Computed values

We ran HSE06 hybrid DFT on PdPtB in Cm, #8 (remark: doubtful: it includes the strain energy of another functional's geometry) and found that its energy relative to the ordered Pmn21 structure is -0.554 meV atom⁻¹.
When ZrMnTe₄ in P3̄m1, #164 is calculated with r2SCAN+rVV10, the electronic DOS in a window of about ±0.2 eV centered on the Fermi energy is 0.403 states/eV per atom, the DOS spin polarization near EF is 55.61 % and the maximum atom-resolved spin moment is 3.629 Bohr magnetons.
We ran PET-OMat-S (machine-learned potential) on Ni₂CuSn₄ in R3̄m, #166 and found that its shear modulus (VRH average) is 38.17 GPa, its VRH Young's modulus is 99.81 GPa, its C11 is 130.4 GPa, its C12 is 66.35 GPa, its C13 is 59.41 GPa and its C33 is 145.9 GPa.
We ran DFT-LDA on CoV in Pm3̄m, #221 (+1% uniaxial strain along [110], other dimensions held) and found that its mL (most magnetic element) is 0.039 Bohr magnetons, its total energy per atom referenced to zero strain is 0.881 meV atom⁻¹ and its uniaxial stress (+ tensile, − compressive) is 3.225 GPa.
We ran spline MEAM (force field) on fcc tantalum metal and found that its total energy with respect to the Cccm structure is 43.47 meV atom⁻¹.
When MgY₂FeO₆ in C2/m, #12 (at 6 GPa) is calculated with DFT (PBEsol), the net magnetic moment μ is 0.2 Bohr magnetons per atom.
We ran WC on CaIn3 in Pm-3m and found that its theoretical band gap is 0.0 eV.
When AgCu₂PbSe₄ in I4̄2m, #121 is calculated with DFT (PBEsol), the volume is 24 Å^3/atom.
We ran r2SCAN meta-GGA on TiTaO₄ in I4̄m2, #119 and found that its net magnetic moment μ is 0.1 Bohr magnetons per atom.
When Ca₇As₃O₂ in I4/mmm, #139 is calculated with DFT (PBEsol), the electronic DOS in a window of about ±0.4 eV centered on the Fermi energy is 0.450 states/eV per atom, the shear modulus (VRH average) is 34.85 GPa, the VRH Young's modulus is 87.46 GPa, the C11 is 112.8 GPa, the C12 is 35.46 GPa and the C13 is 38.00 GPa.
We ran DFT (PBEsol) on CdAlBr5 in Immm and found that its E_form is -0.9 eV atom⁻¹.
We ran r2SCAN meta-GGA on Pt₃Cu₄ in R3m, #160 (at 3 GPa) and found that its relative volume change is -1.392 %.
When Ta3Cr2Mo4 in P-3m1 (+1.5% uniaxial strain along [1-100]) is calculated with DFT (PBEsol), the electronic DOS in a window of about ±0.2 eV centered on the Fermi energy is 0.583 states/eV per atom, the total energy per atom referenced to zero strain is 2.324 meV atom⁻¹ and the uniaxial stress (+ tensile, − compressive) is 3.255 GPa.
We ran evGW0@r2SCAN on ZrGeO₄ (zirconium orthogermanate) in P4/nbm, #125 (+2% biaxial strain in the (001) plane, other dimensions held) and found that its theoretical band gap is 5.4 eV.
When Ge₃S₂Te₄ in P3m1, #156 (at 2 GPa) is calculated with HSE06 hybrid DFT, the electronic DOS in a window of about ±0.2 eV centered on the Fermi energy is 0.461 states/eV per atom.
We ran DFT (PBEsol) on Ti4Co8Sn3Si in R-3m (on the lattice of Mn4Co8Sn3Si) and found that its net magnetic moment μ is 0.5 Bohr magnetons per atom.
When Mn₂Fe₅Ga in I4/mmm, #139 is calculated with optB88-vdW (remark: doubtful: it includes the strain energy of another functional's geometry), the E_form is 0.0 eV atom⁻¹.
When AuF₂ (gold(II) fluoride) in Cmce, #64 is calculated with r2SCAN+D3(BJ)+SOC (remark: doubtful: a missing or small moment may come from starting with too little spin, or none), the electronic DOS in a window of about ±0.2 eV centered on the Fermi energy is 0.356 states/eV per atom.
We ran r2SCAN+D3(BJ) on Sn4TeS7 in P3m1 (+1.5% biaxial strain in the (0001) plane) and found that its volume is 25 Å^3/atom.
We ran HSE06+D3(BJ) on CS₂ (carbon disulphide) in Pbcn, #60 (at 1.5 GPa) and found that its theoretical band gap is 3.2 eV.
We ran DFT (PBEsol) on PdRu in P-3m1 and found that its K0 is 261 GPa.
We ran r2SCAN meta-GGA on Au2HgSnS2Te2 in Fmm2 (on the lattice of Ag2HgSnS2Te2) and found that its electronic DOS in a window of about ±0.2 eV centered on the Fermi energy is 0.084 states/eV per atom.
We ran r2SCAN meta-GGA on indium(II) telluride-II (+2% uniaxial strain along [110]) and found that its electronic DOS in a window of about ±0.2 eV centered on the Fermi energy is 0.478 states/eV per atom, its average vF is 9.403 10⁵ m/s, its total energy per atom referenced to zero strain is 1.535 meV atom⁻¹ and its uniaxial stress (+ tensile, − compressive) is 0.756 GPa.
We ran PBEsol+SOC on MoCo3B2 in P6/mmm and found that its electronic DOS in a window of about ±0.2 eV centered on the Fermi energy is 0.789 states/eV per atom.
We ran optPBE-vdW on C18H10Cl2N2O4 in P21/c and found that its volume is 10 Å^3/atom. When it is measured, the volume is 10.73 Å³/atom (300 K, diffraction).
We ran SCAN+rVV10 on SrPbSSe in R3m, #160 and found that its theoretical band gap is 1.9 eV.
We ran HSEsol on C₆H₁₈N₈O₆S₂ in P1̄, #2 (-2.4% biaxial strain in the (001) plane) and found that its theoretical lowest direct band-gap energy E_dir is 4.194 eV.
We ran MACE-MPA-0+D3(BJ) (machine-learned potential) on Mg5SnS4Te2 in P3m1 and found that its softest optical mode frequency at q = 0 (negative if unstable) is -30.17 cm-1.
We ran HSE06 hybrid DFT on Y5N3O3 in Pmm2 and found that its theoretical lowest direct band-gap energy E_dir is 3.510 eV.
We ran HSE06 hybrid DFT on Ga₃In₄As₄Sb₃ in R3m, #160 (-1% biaxial strain in the (0001) plane) and found that its theoretical lowest direct band-gap energy E_dir is 0.465 eV.
When tetragonal strontium tin oxide (+3% biaxial strain in the (001) plane) is calculated with r2SCAN meta-GGA, the volume is 14 Å^3/atom. Measurements on unstrained SrSnO3 (Pnma) find a volume of 13.13 Å³/atom (diffraction).
When Fe₂Pt₃Ni₃ in Cm, #8 is calculated with r2SCAN meta-GGA, the net magnetic moment μ is 1.1 Bohr magnetons per atom.